{"compound": "BaScPd2Ga2", "space_group": "P-3m1, No. 164", "method": "optB88-vdW", "formation energy from the elements [eV atom⁻¹]": -0.79}
{"compound": "CdGe2Br6", "space_group": "C2/m, No. 12", "method": "rVV10", "formation energy from the elements [eV atom⁻¹]": -0.96}
{"compound": "Sn4ZnSe5", "space_group": "I4, No. 79", "method": "r2SCAN", "formation energy from the elements [eV atom⁻¹]": -0.42}
{"compound": "iron platinum", "space_group": "Pmma, No. 51", "method": "r2SCAN", "formation energy from the elements [eV atom⁻¹]": -0.28, "experiment": "FePt (P4/mmm): formation enthalpy -45.9 kJ/mol, or -0.238 eV per atom (give or take 0.02)"}
{"compound": "Pb2ZnSnSe4", "space_group": "R-3m, No. 166", "method": "PBEsol", "formation energy from the elements [eV atom⁻¹]": -0.45}
{"compound": "full-Heusler HfPd2Sn", "method": "PBEsol", "formation energy from the elements [eV atom⁻¹]": -0.74}
{"compound": "ordered Cs0.5Rb0.5In0.5Ga0.5O2", "space_group": "I-4, No. 82", "method": "PBEsol", "formation energy from the elements [eV atom⁻¹]": -1.68}
{"compound": "bismuth sulfide", "space_group": "C2/m, No. 12", "method": "SCAN", "remark": "doubtful: it includes the strain energy of another functional's geometry", "formation energy from the elements [eV atom⁻¹]": -0.30, "experiment": "Bi2S3 (Pnma): formation enthalpy -143.1 kJ/mol (298 K, tabulated standard enthalpy of formation)"}
{"compound": "1T-Gd2CCl2", "method": "HSE06+D3(BJ)", "formation energy from the elements [eV atom⁻¹]": -1.68}
{"compound": "LaScZn2", "space_group": "P4/mmm", "method": "PET-OMat-S (machine-learned potential)", "formation energy from the elements [eV atom⁻¹]": -0.32}
{"compound": "Ca2GaSn", "space_group": "Amm2", "method": "MS-PBEl", "remark": "doubtful: it includes the strain energy of another functional's geometry", "formation energy from the elements [eV atom⁻¹]": -0.59}
{"compound": "ordered Mg0.25Hg0.75S0.5Te0.5", "space_group": "R3m, No. 160", "method": "HSE06", "formation energy from the elements [eV atom⁻¹]": -0.41}